| Compound | Symmetry | System | measured | Functional | Remark | Result |
|---|---|---|---|---|---|---|
| Mg2SeS | P-4m2, tetragonal | - | - | DFT-r2SCAN | - | density 2.72 g/cm³; energy above competing phases 25 meV/atom; cohesive energy 3.77 eV/atom |
| TiAl15Y16O48(112) surface | P-1, triclinic | - | - | DFT-r2SCAN | - | surface energy 1.65 J/m2 |
| Mo3N2 | R-3m, rhombohedral | - | - | r2SCAN+rVV10 | - | shear modulus 158 GPa; Young's modulus 411 GPa |
| SnCd2As4(100) surface | Pnma, orthorhombic | - | - | DFT-r2SCAN | - | surface energy 0.45 J/m2 |
| Ga2Cu2Te3Se | C2, monoclinic | - | - | the study of doping limits (r2SCAN+rVV10, against HSE06's band edges) | - | n-type doping limit below the conduction-band bottom 0.69 eV; p-type doping limit above the valence-band top -0.35 eV |
| HfZrN2 | R-3m | - | - | r2SCAN+rVV10 | - | shear modulus 163 GPa; Young's modulus 408 GPa |
| Y2Si | Pnma | - | - | DFT-r2SCAN | - | largest atomic moment 0.39 μB; magnetisation 0.28 T; size of the spin polarisation at Fermi level 6 %; lead of parallel spins over the best other order 35 meV per magnetic atom |
| BiNaS2 | R-3m, rhombohedral | - | BiNaS2 (alloy, Fm-3m): band gap 1.4 eV (nanostructure, optical absorption) | DD-r2SCANH with spin-orbit coupling | - | computed band gap 1.75 eV |
| Ca2Zn12Al5 | R-3m | - | - | DFT-r2SCAN | - | elongation of the equilibrium shape 1.07; flatness of the equilibrium shape 1; share of the equilibrium shape on its main form of face 33 %; mean surface energy of the equilibrium shape 0.916 J/m²; formation energy of a 5 nm particle -0.068 eV per atom; sphericity of the equilibrium shape 0.96 |
| FeMnP2(011) surface | Pmc2_1, orthorhombic | slab: large | - | DFT-r2SCAN | - | adsorption energy of O by r2SCAN -0.212 eV |
| Ir3Te8 | R-3, rhombohedral | - | - | DFT-r2SCAN | with most of the surface rearranged | elongation of the equilibrium shape 1.36; flatness of the equilibrium shape 1; share of the equilibrium shape on its main form of face 52 %; mean surface energy of the equilibrium shape 0.557 J/m²; formation energy of a 5 nm particle -0.175 eV per atom; sphericity of the equilibrium shape 0.93 |
| CrVO4-type TlPO4 | - | - | - | DFT-r2SCAN | - | net moment 0.00 μB/atom |